Calculated properties

[PET-OMAD-S (machine-learned potential)] Pb in Fd-3m, at 1.5 GPa: longitudinal acoustic velocity (polycrystalline average) = 2.289 km/s, transverse sound velocity vt of the polycrystalline aggregate = 0.900 km/s, θD^el = 89.22 K; vs experiment: Pb (Fm-3m) at ambient pressure: longitudinal speed of sound = 2050 m/s, transverse speed of sound = 700 m/s (rolled); Pb (phase not stated) at ambient pressure: Debye temperature = 88 K (14 to 573 K, calorimetric, mean value fitted over temperature range)
[SevenNet-0 (machine-learned potential)] ScAs in Fm-3m, on the lattice of YAs: longitudinal acoustic velocity (polycrystalline average) = 3.548 km/s, transverse sound velocity vt of the polycrystalline aggregate = 1.952 km/s, θD^el = 221.7 K
[EAM (force field)] PdPt3 in Pm-3m: longitudinal acoustic velocity (polycrystalline average) = 4.378 km/s, transverse sound velocity vt of the polycrystalline aggregate = 1.824 km/s, θD^el = 249.7 K
[PBEsol] rock-salt InN in Fm-3m: longitudinal acoustic velocity (polycrystalline average) = 6.128 km/s, transverse sound velocity vt of the polycrystalline aggregate = 3.511 km/s, θD^el = 500.4 K; vs experiment: InN (wurtzite, P63mc): Debye temperature = 660 K (calorimetric, calorimetry)
[MACE-MPA-0 (machine-learned potential)] MnMg7 in Fm-3m (remark: not the ground state): longitudinal acoustic velocity (polycrystalline average) = 5.653 km/s, transverse sound velocity vt of the polycrystalline aggregate = 3.004 km/s, θD^el = 359.6 K
[PET-OMat-S (machine-learned potential)] L12 Ru3Nb: longitudinal acoustic velocity (polycrystalline average) = 6.026 km/s, transverse sound velocity vt of the polycrystalline aggregate = 3.218 km/s, θD^el = 435.5 K
[SevenNet-l3i5 (machine-learned potential)] L12 Zn3Nb: longitudinal acoustic velocity (polycrystalline average) = 4.867 km/s, transverse sound velocity vt of the polycrystalline aggregate = 2.322 km/s, θD^el = 312.6 K
[MEAM (force field)] NiCo3 in Pm-3m: longitudinal acoustic velocity (polycrystalline average) = 6.204 km/s, transverse sound velocity vt of the polycrystalline aggregate = 3.328 km/s, θD^el = 497.5 K
[rigid-ion Morse (force field)] TiNi4SiO8 in F-43m: longitudinal acoustic velocity (polycrystalline average) = 7.579 km/s, transverse sound velocity vt of the polycrystalline aggregate = 4.129 km/s, θD^el = 635.2 K
[r²SCAN] wurtzite AlN in P63mc: longitudinal acoustic velocity (polycrystalline average) = 10.92 km/s, transverse sound velocity vt of the polycrystalline aggregate = 6.375 km/s, θD^el = 962.9 K; vs experiment: longitudinal speed of sound = 10.72 km/s (ceramic, hot pressed, 2 um grains, 1% voids), transverse speed of sound = 6.396 km/s (single crystal, average of measured single-crystal elastic constants), Debye temperature = 1150 K (wurtzite)
[PBEsol] ordered GaSb0.25As0.75 in P-43m, on the lattice of In4SbAs3 (remark: doubtful): longitudinal acoustic velocity (polycrystalline average) = 3.447 km/s, transverse sound velocity vt of the polycrystalline aggregate = 2.360 km/s, θD^el = 246.8 K
[PBEsol] zinc-blende SiGe in F-43m: longitudinal acoustic velocity (polycrystalline average) = 6.331 km/s, transverse sound velocity vt of the polycrystalline aggregate = 3.822 km/s, θD^el = 454.3 K
[PBE] NbCrO4 in Cmmm: longitudinal acoustic velocity (polycrystalline average) = 8.068 km/s, transverse sound velocity vt of the polycrystalline aggregate = 4.363 km/s, θD^el = 651.9 K
[PET-OMat-S (machine-learned potential)] Hf4CN3 in Pm-3m, at 7.5 GPa: longitudinal acoustic velocity (polycrystalline average) = 6.035 km/s, transverse sound velocity vt of the polycrystalline aggregate = 3.485 km/s, θD^el = 509.6 K
[MACE-MPA-0 (machine-learned potential)] PbNbO3 in Pm-3m: longitudinal acoustic velocity (polycrystalline average) = 5.356 km/s, transverse sound velocity vt of the polycrystalline aggregate = 2.370 km/s, θD^el = 330.9 K
[WC] naquite (FeSi): longitudinal acoustic velocity (polycrystalline average) = 7.911 km/s, transverse sound velocity vt of the polycrystalline aggregate = 4.580 km/s, θD^el = 685.4 K; vs experiment: Debye temperature = 690 K (from elastic constants, ultrasonic elastic constants)
[PET-OMAD-S (machine-learned potential)] ReO3-type WO3: longitudinal acoustic velocity (polycrystalline average) = 7.574 km/s, transverse sound velocity vt of the polycrystalline aggregate = 4.231 km/s, θD^el = 584.9 K; vs experiment: WO3 (phase not stated): Debye temperature = 380 K (1 to 55 K, calorimetric, heat capacity)
[CHGNet 0.3.0 (machine-learned potential)] rock-salt BiY: longitudinal acoustic velocity (polycrystalline average) = 2.874 km/s, transverse sound velocity vt of the polycrystalline aggregate = 1.286 km/s, θD^el = 136.0 K
[LDA] tetrataenite (FeNi): longitudinal acoustic velocity (polycrystalline average) = 6.635 km/s, transverse sound velocity vt of the polycrystalline aggregate = 3.583 km/s, θD^el = 545.8 K; vs experiment: FeNi (alloy, Fm-3m): Debye temperature = 419 K (from elastic constants, from low-temperature single-crystal elastic constants)
[PET-OMat-S (machine-learned potential)] AlCoMoTi in F-43m: longitudinal acoustic velocity (polycrystalline average) = 5.505 km/s, transverse sound velocity vt of the polycrystalline aggregate = 2.307 km/s, θD^el = 319.8 K
[SevenNet-l3i5 (machine-learned potential)] L12 Pd3Co: longitudinal acoustic velocity (polycrystalline average) = 5.090 km/s, transverse sound velocity vt of the polycrystalline aggregate = 2.512 km/s, θD^el = 344.1 K
[PBEsol] CuTi3 in Pm-3n: longitudinal acoustic velocity (polycrystalline average) = 6.085 km/s, transverse sound velocity vt of the polycrystalline aggregate = 3.210 km/s, θD^el = 433.5 K
[PBE] Mo2NbW in Fm-3m: longitudinal acoustic velocity (polycrystalline average) = 5.771 km/s, transverse sound velocity vt of the polycrystalline aggregate = 3.048 km/s, θD^el = 399.7 K
[MACE-MPA-0 (machine-learned potential)] ordered Mg0.5Zn0.5Sc2O4 in F-43m: longitudinal acoustic velocity (polycrystalline average) = 7.938 km/s, transverse sound velocity vt of the polycrystalline aggregate = 4.272 km/s, θD^el = 615.9 K